First-principles data

Within GGA-PBEsol, rock-salt yttrium monoantimonide (001) [Fm-3m] (film 9.2 angstroms in thickness) is found to have a mean density of states in a window of roughly ±0.2 eV centred on EF of 0.145 states/eV per atom.
Co replacing Cu in copper silver sulfide (AgCuS) [Cmcm] (1-in-8 doping, with +1.5% equibiaxial strain parallel to (001)) was studied in GGA-PBE, where its net spin magnetic moment per cell equals 1.998 μ_B and its highest spin moment of any atom equals 1.694 μ_B.
Within GGA-PBEsol, a neutral missing Si atom (site 3 of 4) in SnSi₄C₃Ge₂ [Cm] (30-atom cell, μi = μi(pure element)) (remark: doubtful: it includes the strain energy of another functional's geometry) is found to have a formation enthalpy of 4.59 eV.
A neutral missing Pd atom (next to 4 S) in PdSeS [P2₁/c] (24-atom cell, μi = μi(pure element)) was studied in PET-MAD-S 1.6 (machine-learned potential) (remark: doubtful: it relaxed to a cell whose proportions differ from the given one's by over 8%), where its formation enthalpy equals 2.08 eV.
Pb2Cd2SSe3 [Pm] was studied in GGA-PBE, where its cell parameter a equals 7.248 Å, its cell length b equals 4.194 Å, its cell length c equals 7.254 Å and its conventional-cell β equals 109.4 °.
MnP-type platinum monosilicide (010) (film 7.2 angstroms in thickness) was studied in optB88-vdW (remark: doubtful: it includes the strain energy of another functional's geometry), where its E_surf equals 1.62 J/m^2.
Within GGA-PBE, Cd₃TeSSe [Cm] is found to have a longitudinal wave velocity of the polycrystalline aggregate of 3.451 km s⁻¹, a polycrystalline transverse sound velocity of 1.668 km s⁻¹ and a Debye temperature (elastic) of 178.8 K.
Within SevenNet-0 (machine-learned potential), Li₈BC₇ [Fmm2] (two dopants in close proximity) is found to have an E_int of the pair (< 0 for attraction) of -0.158 eV.
L12 NbZn₃ (111) (film 6.8 angstroms in thickness) was studied in GGA-PBEsol (remark: doubtful: it includes the strain energy of another functional's geometry), where its E_surf equals 2.11 J/m^2.
NbW₂Mo₂ (010) [Fmmm] (film 6.7 angstroms in thickness) was studied in GGA-PBEsol, where its workfunction equals 4.81 eV.
ordered ZrSn₀.₅Si₀.₅O₄ [P-1] was studied in MACE-MPA-0 (machine-learned potential), where its G_Hill equals 98.72 GPa, its isotropic Young's modulus in the Voigt–Reuss–Hill (VRH) scheme equals 253.7 GPa and its ω_max(Γ) of the simulation cell equals 762.6 1/cm.
vanadium(IV) carbide (VC) [Immm] was studied in GGA-PBE, where its V/N equals 9.0 Å³ per atom. Experimentally, VC (Fm-3m) has a volume of 9.14 Å³/atom (diffraction).
Within WC, Pd4Pt2Si3 [Amm2] (remark: doubtful: it includes the strain energy of another functional's geometry) is found to have a formation energy from the elements of -0.73 eV/atom.
Within PBE+D3(BJ), the (111) surface of α′-Ag3In [Pm-3m] (7.3 Å film) is found to have a workfunction of 4.35 eV.
bismuth iron oxide (BiFeO₃) [R3c] was studied in PET-OMat-S (machine-learned potential) (remark: not the ground state), where its V/N equals 12.9 Å³ per atom. Measurements on it find a volume of 12.40 Å³/atom (10 K, diffraction).
Ge replacing Al in LaScAl₂O₆ [Imm2] (substituted fraction x = 1/8) was studied in r²SCAN, where its net spin magnetic moment per cell equals 0.944 μ_B and its highest spin moment of any atom equals 0.215 μ_B.